Calculated properties

Task: estimate the PET-MAD-S 1.6 (machine-learned potential) result for hexagonal Ba2Ag2PBi (space group P-6m2, No. 187) (biaxially strained by +1.5% in the (11-20) plane).
Answer: volume 30 Å³ per atom

Q: What does RPBE give for CsCl-type FeAl (-1% strain applied along the [001] axis)?
A: The volume is 12 Å³ per atom.
In the lab, unstrained FeAl (Pm-3m) shows a volume of 12.32 Å³/atom (diffraction).

Task: estimate the GW (G0W0@PBE) result for rhombohedral Cd2SeTe (space group R3m, No. 160).
Answer: computed band gap 0.9 eV

Q: What does PET-OMat-S (machine-learned potential) give for monoclinic Ge5SSeTe3 (space group Cm, No. 8) (+3% strain applied along the [010] axis)?
A: The volume is 26 Å³ per atom.

Q: What does rev-vdW-DF2 give for monoclinic Sn2OF2 (space group C2/m, No. 12) (biaxially strained by -0.5% in the (001) plane)?
A: The lattice constant a is 9.164 Å, the lattice constant b is 7.867 Å, the lattice constant c is 5.202 Å, the density is 5.214 g/cm³, the mean distance to the nearest neighbour is 2.138 Å and the shortest distance from O to its first shell of neighbours is 2.079 Å.
In the lab, Sn2OF2 (C2/m) shows a = 9.296, b = 8.076, c = 5.074 Å (diffraction structure determination, on the paper's own axes). In the lab, unstrained Sn2OF2 (C2/m) shows a density of 5.11 g/cm³ (single crystal, measured density).

Q: What does GGA-PBEsol give for CsScBr2Cl (space group P4/mmm)?
A: The density of states within about 0.2 eV of the Fermi level is 0.521 states/eV per atom.

Q: What does GGA-PBE give for Cs2S3 (space group Cmc21) (remark: doubtful: it includes the strain energy of another functional's geometry)?
A: The formation energy is -0.8 eV per atom.

Q: What does GGA-PBEsol give for cubic Mn3Al (space group Pm-3n, No. 223)?
A: The volume is 11 Å³ per atom.

Task: estimate the HSE06 hybrid DFT result for a free-standing 2D crystal of WS2 (under an in-plane biaxial strain of -1%).
Answer: electron affinity 3.8 eV

Task: estimate the MACE-MPA-0 (machine-learned potential) result for tetragonal MgCuO2 (space group I41/amd, No. 141).
Answer: formation energy -1.7 eV per atom

Q: What does GGA-PBEsol give for calcite-type AlBO3 (remark: doubtful: it includes the strain energy of another functional's geometry)?
A: The formation energy is -2.8 eV per atom.

Q: What does GGA-PBEsol give for tetragonal Co2HfSi2 (space group I4/mmm, No. 139) (+2.4% (001) biaxial strain, out-of-plane dimension fixed)?
A: The mean distance to the nearest neighbour is 2.377 Å, the shortest distance from Hf to its first shell of neighbours is 2.917 Å and the longest distance from Hf to its first shell of neighbours is 3.039 Å.

Q: What does SevenNet-0 (machine-learned potential) give for monoclinic Mn5Pt2Pd3 (space group P2/m, No. 10)?
A: The formation energy is -0.3 eV per atom.

Q: What does r2SCAN meta-GGA give for Ba2CoMoO6 (space group Fm-3m) (+2% biaxial strain in the (001) plane) (remark: doubtful: the cells may differ in a second way, such as a distortion that only some of them made, so their differences needn't come from the stated change)?
A: The computed band gap is 0.0 eV.

Q: What does DFT-LDA give for cubic Tl3ScF6 (space group Fm-3m, No. 225)?
A: The computed band gap is 3.1 eV.

Q: What does PET-OMat-S (machine-learned potential) give for rhombohedral MgZnSe2 (space group R-3m, No. 166) (remark: doubtful: the cell is unstable against strain in DFT)?
A: The elastic constant C11 is 94.34 GPa, the elastic constant C12 is 51.40 GPa, the elastic constant C13 is 34.19 GPa, the elastic constant C33 is 105.8 GPa and the elastic constant C44 is 7.99 GPa.